How well do first-principles methods describe Ce2Re3Si5 (P4/mnc)?

Band gap: measured: 0 eV (a metal, no gap) | calculated: r2SCAN 0.00 eV